compound  symmetry  case  functional  remark  result  observed
tetragonal ordered ZrCuGe$_{0.5}$Si$_{0.5}$Sb  P$\bar{4}$m2, #115  with the lattice vectors of Zr$_{2}$Cu$_{2}$GeSiAs$_{2}$  MN12-SX  -  calculated band gap 0.0 eV  -
Sc$_{2}$AlC MAX phase  -  -  r2SCAN  -  density of states within about 0.2 eV of the Fermi energy 0.509 states/eV per atom  -
VRh2Pt  P4/mmm  -  OFR2  doubtful: the average over energy may be far from the value at the Fermi level itself, and can even change the other way  density of states within about 0.2 eV of the Fermi energy 0.940 states/eV per atom  -
monoclinic Ni1 Pt1 Te10  C2/m, #12  -  PBEsol  -  longitudinal sound velocity v$_{l}$ (polycrystalline) 3.130 km s⁻¹; transverse elastic wave velocity in the polycrystal 1.750 km s⁻¹; Debye temperature from elastic constants 192.1 K  -
rhombohedral ordered InP$_{0.25}$Sb$_{0.75}$  R3m, #160  -1.5% biaxial strain parallel to (0001)  r2SCAN  -  average volume per atom 32 Å³/atom  -
Ca2CoO3  P-3m1  -  PBEsol  -  average volume per atom 12 Å³/atom  Ca2CoO3 (Cm): volume 19.71 Å³/atom (diffraction)
SnPb3CGe3  P3m1  -  HSE06  -  density of states within about 0.2 eV of the Fermi energy 0.121 states/eV per atom  -
B20 manganese silicide  -  -  r2SCAN  -  a 4.556 Å; crystal density 5.830 g cm⁻³; mean NN distance 2.319 Å; minimum first-shell coordination distance d$_{min}$ of Si 2.319 Å; maximum first-shell bond length around silicon 2.816 Å  a = 4.558 Å (B20, powder, 298 K, XRD Rietveld refinement), density 5.9 g/cm³ (cubic)
BaSrO4  Cmmm  +1% biaxial strain in the (100) plane, other dimensions held  PBEsol  -  lowest optical phonon frequency at Γ (imaginary shown as negative) -126.8 1/cm; direction-averaged optical dielectric constant 3.504; isotropically averaged refractive index n(λ → ∞) 1.872  -
orthorhombic cadmium aluminum selenide  Cccm, #66  -  r2SCAN  -  lowest optical phonon frequency at Γ (imaginary shown as negative) -61.50 1/cm  -
orthorhombic CH$_{3}$Cl  Cmc2$_{1}$, #36  -  HSE06+D3  -  average volume per atom 12 Å³/atom  -
rhombohedral Cl2 I1 La1  R$\bar{3}$m, #166  -  vdW-DF-cx  -  bulk elastic modulus 26 GPa  -
hexagonal Cl3 Rb1 V1  P6$_{3}$/mmc, #194  -  mBEEF  not the ground state  calculated band gap 1.7 eV  -
Cd5SeTe4  R3m  -  r2SCAN  -  crystal density 5.636 g cm⁻³; mean NN distance 2.782 Å; a 4.580 Å; unit-cell parameter c 56.03 Å; average distance from the Cd site to its 4 nearest neighbors 2.805 Å  -
monoclinic ordered HgGa$_{0.5}$Al$_{0.5}$  C2/m, #12  -  PBEsol  -  lowest optical phonon frequency at Γ (imaginary shown as negative) 52.30 1/cm  -
Fr3OI  P63/mmc  -  PBEsol  -  Voigt–Reuss–Hill shear modulus 5.67 GPa; Young's modulus (Voigt–Reuss–Hill average) 14.51 GPa; c$_{11}$ 20.92 GPa; c$_{12}$ 6.96 GPa; c$_{13}$ 3.69 GPa; c$_{33}$ 29.15 GPa  -
orthorhombic B1 Ga5 Sb6  Pmm2, #25  -  r2SCAN  -  lowest optical phonon frequency at Γ (imaginary shown as negative) 46.41 1/cm; direction-averaged lattice contribution to the thermal conductivity at 300 K 21.54 W m⁻¹ K⁻¹; lattice thermal conductivity (κ$_{xx}$ + κ$_{yy}$ + κ$_{zz}$)/3 at 300 K with one isotope per element 21.99 W m⁻¹ K⁻¹  -
cubic F3 Ga1 V1  Pm$\bar{3}$m, #221  -  r2SCAN  doubtful: two programs disagree under PBEsol  maximum zone-centre phonon frequency ω$_{max}$ of the modelled cell 533.4 1/cm  -
cubic Fe1 Mn1 Sn1 Ta1  F$\bar{4}$3m, #216  -  HSE06  -  calculated band gap 1.3 eV  -
rhombohedral ordered HgSi$_{0.25}$Ge$_{0.75}$  R3m, #160  -  PET-OMat-S (machine-learned potential)  without LO-TO splitting  highest optical phonon frequency at Γ 385 1/cm  -
RbBe2F5  C2  +4.5% shear strain between [010] and [100]  r²SCAN+D4  -  ε(0) 4  -
rhombohedral manganese(II) metasilicate  R$\bar{3}$, #148  +1.6% (0001) biaxial strain, out-of-plane dimension fixed  HSE06  -  magnetization M 0.0 μB/atom  -
monoclinic Pb1 S3 Se1 Sn3  Cm, #8  -  PBEsol  -  formation energy per atom -0.5 eV per atom  -
orthorhombic Cl1 F3 Hg2 Tl4  C222, #21  -  PET-MAD-S 1.6 (machine-learned potential)  -  formation energy per atom -1.3 eV per atom  -